DFT-r2SCAN predicts that Cs₂TcCl₄I₂ (I4/mmm) has a unit-cell parameter a of 7.880 Å and a c lattice constant of 9.826 Å.

DFT-PBEsol predicts that a (112̄0) thin film of MgZn₂P₂ (film thickness ~8 Å, plane indexed on the ordered lattice, Be replacing the outermost Zn atoms) has a conduction band minimum below the vacuum level of 3.7 eV.

DFT-r2SCAN gives Sc₄Ni₈Pt₈Zn₃Au (Fmm2) an atomic volume of 15 Å^3/atom.

DFT-r2SCAN predicts that a Ru_Fe center in Sr₃CaFe₄O₁₂ (P4/mmm) (1 in every 8 substituted) (remark: doubtful) has a total spin magnetic moment of the cell of 31.28 Bohr magnetons.

DFT-HSE06 gives the (001) surface of BaSi2 (P4332) (11.7 Å film) a conduction band minimum below the vacuum level of 2.9 eV. When BaSi2 (Pnma) is measured, the electron affinity is 3.2 eV (film).

DFT-PBEsol predicts that an ordered GaP₀.₅Sb₀.₅(112̄0) slab (P3m1) (t_film = 6.1 Å) has an ionization potential of 5.1 eV.

DFT-r2SCAN gives a Pt_In center in AgInSe₂ (R3̄m) (1 in every 7 substituted) a unit-cell parameter a of 3.935 Å, a c lattice constant of 19.84 Å, a ⟨d⟩ from the doped site to its 6 NNs of 2.552 Å and a ΔV/V (per-atom volumes) of -1.724 %.

vdW-DF3-opt2 gives a (100) film of HfZrMo (about 8 Å thick, with Ti for the outermost Zr) a D(E) averaged from about 0.2 eV below to about 0.2 eV above E_F of 1.419 states/eV per atom.

r2SCAN+D4 predicts that a V_Cd⁰ center in Cd₄Hg₂S₅Te (C222) (24-atom supercell, elemental reference states) (remark: doubtful: it includes the strain energy of another functional's geometry) has a formation energy E_f of 3.7 eV.

optB88-vdW predicts that the (10-10) surface of TiIrPt (P63/mmc) (11.3 Å film) has a theoretical band gap of 0.0 eV.

r2SCAN+SOC gives a Mg₃Hf₂TaN₆(100) slab (C2/m) (t_film = 13.3 Å) a D(E) averaged from about 0.2 eV below to about 0.2 eV above E_F of 0.138 states/eV per atom.

DFT-r2SCAN gives TiSnS4 (P2221) a theoretical largest gap near E_F of 1.860 eV and a theoretical energy gap between occupied and unoccupied states of 1.860 eV.

DFT-r2SCAN gives CsAlTe₂ (C2/c) an electron effective mass m* of 0.70 m_e.

DFT-HSE06 gives a ScHfP₂(110) slab (I4₁/amd) (t_film = 9.2 Å) a D(E) averaged from about 0.2 eV below to about 0.2 eV above E_F of 0.253 states/eV per atom.

r2SCAN+D3(BJ) predicts that ScHI₂ (R3m) has an elastic stiffness constant C33 of 33.51 GPa, an elastic stiffness constant C44 of 7.07 GPa and a VRH Poisson's ratio of 0.263.

r2SCAN+rVV10 gives a Rb₂Co₂NiS₄(110) slab (Fmmm) (t_film = 9.8 Å) a maximum local spin moment of 1.742 Bohr magnetons.

DFT-HSE06 gives Cs substituting for Ba (site 1 of 2) in Ba3InSb2O9 (P-3m1) (11.1% Cs) a D(E) averaged from about 0.4 eV below to about 0.4 eV above E_F of 0.035 states/eV per atom.

r2SCAN+D3(BJ) predicts that a Bi_S center (next to 3 Mo) in ordered W₀.₅Mo₀.₅S₂ (P6̄m2) (1 in every 16 substituted) has a total spin magnetic moment of the cell of 0.974 Bohr magnetons and a maximum local spin moment of 0.185 Bohr magnetons.

r2SCAN+SOC predicts that an As_Ge center in Sc₄Ru₇Ge₆ (Im3̄m) (1 in every 12 substituted) has a ΔE_sub of -0.7 eV.

DFT-r2SCAN predicts that a FrCuO(100) slab (Cmcm) (t_film = 15.2 Å) has a surface energy γ of 0.2 J/m2.

DFT-r2SCAN gives the (11-20) surface of V2IrC (R3m) (5.6 Å film) a theoretical band gap of 0.0 eV.

DFT-PBEsol predicts that MnFe₂Ni₄Ga (Amm2) has a formation energy from the elements of -0.1 eV per atom.

r2SCAN+SOC predicts that ZrZn₃ (P6₃/mmc) has a D(E) averaged from about 0.2 eV below to about 0.2 eV above E_F of 0.382 states/eV per atom.

DFT-r2SCAN gives a neutral La-on-Zn antisite in LaZnGa3 (P-1) (30-atom cell) a D(E) averaged from about 0.4 eV below to about 0.4 eV above E_F of 0.311 states/eV per atom.

DFT-PBEsol predicts that an InAl₄PSb₄(100) slab (I4̄) (t_film = 9.6 Å) has a surface energy γ of 0.9 J/m2.

r2SCAN+rVV10 predicts that a Zn_In center in Ni₂AuIn₂ (P4/mbm) (1 in every 12 substituted) has a ΔE_sub of 0.4 eV.

PET-MAD-S 1.6 (machine-learned potential) gives Sr₃LaMgIn₃ (R3m) a bulk elastic modulus of 32 GPa.

DFT-r2SCAN gives Ta2AgPd3Cu2 (I4/mmm) a D(E) averaged from about 0.4 eV below to about 0.4 eV above E_F of 0.512 states/eV per atom.

HISS gives a SrAs(100) slab (Immm) (t_film = 11.4 Å) a conduction band minimum below the vacuum level of 2.7 eV.

DFT-PBEsol gives a LiUO₃(112̄0) slab (R3c) (t_film = 5.4 Å) a surface energy γ of 1.0 J/m2.

SevenNet-0 (machine-learned potential) gives CaPb₂Te₃ (Immm) a bulk elastic modulus of 36 GPa.

DFT-r2SCAN gives an Al_Zn center (site 1 of 4) in ordered Mg₀.₁₂₅Zn₀.₈₇₅O (C2/m) (1 in every 21 substituted) (remark: doubtful) a ΔE_sub of -2.0 eV.